Simulation summary

r2SCAN predicts that cubic perovskite SrIrO$_{3}$ (#221) has a calculated band gap of 0.00 eV. When SrIrO3 (Pnma) is measured, the band gap is 0 eV (a metal, no gap). MS2 gives cubic perovskite cesium germanium chloride a hole mass (harmonic mean over directions) of 0.098 m_e, a shear modulus (Hill average) of 12.26 GPa, a Young's modulus (Hill average) of 31.48 GPa, an elastic constant C11 of 51.01 GPa and an elastic constant C12 of 10.98 GPa. PBEsol predicts that pyrochlore yttrium hafnate ((001) plane strained biaxially by -3%) has a density of 7.983 g/cm³, a mean distance to the nearest neighbour of 2.086 Å, a shortest distance from Y to its first shell of neighbours of 2.220 Å, a longest distance from Y to its first shell of neighbours of 2.443 Å and a strain normal to the (001) plane of 2.089 %. HSE06 gives a sheet of Sn2SSe (on the lattice of Ge2SSe) an electron affinity of 2.93 eV. PBE gives Mo$_{2}$SeTe$_{3}$ (#156) a calculated band gap of 0.44 eV. rigid-ion Morse (force field) gives the calcium copper iron oxide Ca$_{2}$CuFeO$_{4}$ (#123) (remark: doubtful: it relaxed to a cell whose proportions differ from the given one's by over 8%; without LO-TO splitting) a top optical phonon of 684 cm-1. LDA gives MgZnSe2 (R-3m) (remark: doubtful; without LO-TO splitting) a top optical phonon of 282 cm-1. PBE gives rutile tin dioxide (#136) (initial structure: rutile) an energy of formation of -1.61 eV/atom. Experiment gives it a formation enthalpy of -577.63 kJ/mol, or -1.9956 eV/atom (tetragonal, 298 K). r2SCAN gives chalcopyrite zinc tin antimonide (+1.6% [001] uniaxial strain) (remark: doubtful: the gap is so narrow that the bands may be crossed or inverted) a calculated smallest direct gap of 0.082 eV. In experiments on unstrained ZnSnSb2 (I-42d), the band gap is 0.4 eV. HSE03 gives a 2D form of ScSbSeTe$_{2}$ a calculated band gap of 1.16 eV. PBE+D3(BJ) gives Sn$_{4}$S$_{5}$Se$_{3}$ (#8) a mean distance from the Sn site to its 6 nearest neighbours of 2.639 Å. PBE+U gives CrMnP$_{2}$O$_{8}$ (#11) an energy of formation of -2.50 eV/atom. PBEsol predicts that the Co-Pt-Pd compound Co$_{2}$PtPd (#47) has a density of states within about 0.2 eV of the Fermi level of 1.156 states/eV per atom, a mean Fermi velocity of 3.114 10⁵ m/s, a spin polarisation near the Fermi level of -68.66 % and a largest spin moment on one atom of 1.872 μB. PBE gives LaAlO3 (R-3c) (on the lattice of LaCrO3) a calculated band gap of 4.11 eV. As measured, unstrained LaAlO3 (perovskite, R-3c) has a band gap of 5.6 eV. revTPSS predicts that AlP (aluminum phosphide) (#205) has a calculated smallest direct gap of 1.226 eV. In the lab, AlP (zincblende, F-43m) shows a smallest direct gap of 3.62 eV (300 K, excitonic gap, photoluminescence). PBEsol gives the Hf-Sn compound HfSn (#166) a density of 11.43 g/cm³, a mean distance to the nearest neighbour of 3.064 Å, a lattice constant a of 3.191 Å, a lattice constant c of 14.69 Å and a shortest distance from Sn to another atom of 3.064 Å. LDA predicts that the cesium mercury fluoride Cs$_{2}$HgF$_{4}$ (#139) (remark: without LO-TO splitting) has a top optical phonon of 379 cm-1. PBEsol gives rutile nickel fluoride a density of 4.920 g/cm³, a mean distance to the nearest neighbour of 1.983 Å, a lattice constant a of 4.633 Å, a lattice constant c of 3.040 Å and a mean distance from the Ni site to its 6 nearest neighbours of 1.991 Å. In experiments on it, the density is 4.7 g/cm³ (tetragonal) and a = 4.651, c = 3.084 Å (tetragonal). PET-MAD-S 1.6 (machine-learned potential) predicts that Ta$_{2}$AsP (#44) ((001) plane strained biaxially by -1.5%) has an energy relative to the unstrained cell of 7.847 meV/atom and a mean in-plane stress, positive in tension of -5.229 GPa. PBEsol predicts that the strontium mercury osmium oxide Sr$_{2}$HgOsO$_{6}$ (#225) has an energy of formation of -1.60 eV/atom. SevenNet-l3i5 (machine-learned potential) predicts that Hf8C5 (R-3m) has an elastic constant C44 of 79.84 GPa. LAK gives Li$_{2}$GeMoO$_{6}$ (#148) (remark: doubtful: it includes the strain energy of another functional's geometry) an energy of formation of -2.15 eV/atom. PBE+D3(BJ) predicts that Re4S3Se2Te3 (P3m1) has a volume of 19.8 Å³/atom. WC gives RuCo2PtSi8 (R3m) (remark: doubtful: it includes the strain energy of another functional's geometry) an energy of formation of -0.47 eV/atom.